First-principles data

Calculations on GeIrS4 [C2/m] with r2SCAN+rVV10 yield a bulk modulus of 53 GPa.
Calculations on Mo12Ge3Si [Pmmm] with r2SCAN yield a volume of 14.9 Å³/atom.
Calculations on K3Sc3TiS8 [R-3m] with HSE06 yield a theoretical least direct gap of 2.00 eV and a theoretical band gap with spin-orbit coupling of 1.96 eV.
Calculations on Cu11Ga [Cmmm] with r2SCAN yield a mean Bader charge (Cu) of -0.02 e and a mean Bader charge (Ga) of 0.27 e.
Calculations on V4GeC2As [P-6m2] with r2SCAN yield a mean Bader charge (V) of 1.32 e, a mean Bader charge (Ge) of -0.78 e, a mean Bader charge (C) of -1.78 e and a mean Bader charge (As) of -0.93 e.
Calculations on recoil-free γ-ray resonance absorption by antimony-121 in V6SnSb [Pm-3] with r2SCAN yield an isomer shift against InSb (Sb) of 3.47 mm/s and a quadrupole coupling (Sb) of 0.00 mm/s.
Calculations on MnHfTaO6 [P4_2nm] with r2SCAN+U yield a mean Bader charge (Mn) of 1.90 e, a mean Bader charge (Hf) of 2.74 e, a mean Bader charge (Ta) of 3.04 e and a mean Bader charge (O) of -1.28 e.
Calculations on Co3O4 [Fd-3m] with r2SCAN+U yield a mean Bader basin volume (Co) of 8.3 Å³ and a mean Bader basin volume (O) of 10.2 Å³.
Calculations on MnCr2SbO8 [Cmmm] with r2SCAN+U yield a states at the Fermi level of 0.17 per eV per atom.
Calculations on CsGaSe3 [P2_1/c] with HSE06 yield a theoretical band gap of 2.73 eV. As measured, CsGaSe3 (P21/c) has a band gap of 2.17 eV (monoclinic, one-dimensional chains with diselenide units, powder, UV/vis diffuse reflectance).
Calculations on PdSnSe4 [C2/m] with r2SCAN+rVV10 yield an electrons per atom (filled shells, Pd 4d) of 8.7, a band centre from the valence band top (filled shells, Pd 4d) of -4.27 eV, an electrons per atom (filled shells, Sn 5s) of 1.3, a band centre from the valence band top (filled shells, Sn 5s) of -8.12 eV, an electrons per atom (filled shells, Sn 5p) of 2.1 and an electrons per atom (filled shells, Se 4p) of 4.3.
Calculations on Y3PO3 [C2/m] with r2SCAN yield a mean Bader charge (Y) of 2.11 e, a mean Bader charge (P) of -1.94 e and a mean Bader charge (O) of -1.46 e.
Calculations on NdNi4Cd [F-43m] with r2SCAN yield an interband ε2 (0.5 eV) of 59, an interband ε2 (0.75 eV) of 58, an interband ε2 (1 eV) of 55, an interband ε2 (1.25 eV) of 38, an interband ε2 (1.5 eV) of 34 and an interband ε2 (2 eV) of 20.
With r2SCAN, we obtain for Sc4Se3S2 [C2/m] a reflectance (450 nm) of 24 %, a reflectance (550 nm) of 14 %, a reflectance (633 nm) of 10 % and a reflectance (650 nm) of 9 %.
With r2SCAN+rVV10, we obtain for Rb6GaAs3 [P2_1/m] a volume of 33.7 Å³/atom.
With r2SCAN, we obtain for Zr2Ru4Ga3 [C2/m] a magnetisation of 0.027 T and a spin polarisation at Fermi level of 51 %.
Calculations on Sc2TiRu2 [Cmmm] with r2SCAN yield an interband ε2 (3 eV) of 21 and an interband ε2 (5 eV) of 11.
Calculations on K9Y3Si12O32F2 [P-1] with r2SCAN yield an electron effective mass of 0.53 m_e.
With r2SCAN+U, we obtain for Bi2NiCoO6 [P2_1/c] a field gradient Vzz (Bi) of -13.9 ×10²¹ V/m², a field gradient's asymmetry (Bi) of 0.43, a quadrupole coupling size (Bi) of 141 MHz, a highest NQR line (Bi) of 23.2 MHz, a field gradient Vzz (Ni) of -1.37 ×10²¹ V/m² and a field gradient's asymmetry (Ni) of 0.48.
Calculations on SrPb2O2Se [P2_1/m] with r2SCAN yield an energy above hull of 0.0 meV/atom, a cohesive energy of 4.25 eV/atom, a density of 7.21 g/cm³ and a formation energy with spin-orbit coupling of -1.577 eV/atom.
With r2SCAN, we obtain for La12SnSi5 [Immm] an electrons per atom (filled shells, La 5d) of 2.2, a band centre from the Fermi level (filled shells, La 5d) of -1.45 eV, an electrons per atom (filled shells, La 4f) of 0.1, a band centre from the Fermi level (filled shells, La 4f) of -1.22 eV, an electrons per atom (filled shells, Sn 5s) of 1.4 and a band centre from the Fermi level (filled shells, Sn 5s) of -6.99 eV.
Calculations on rhombohedral CdTiO3 with r2SCAN yield a hole mass (in the ab plane) of 1.9 m_e and a hole mass (along c) of 2.5 m_e.
With r2SCAN, we obtain for MgPd5Au6 [Cmmm] a permittivity at 633 nm (ε1) of -7.1 and a permittivity at 633 nm (ε2) of 15.
With r2SCAN, we obtain for CrGa [R-3m] a nearest neighbours (Cr–Ga) of 2.58 Å and a nearest neighbours (Cr–Cr) of 2.62 Å.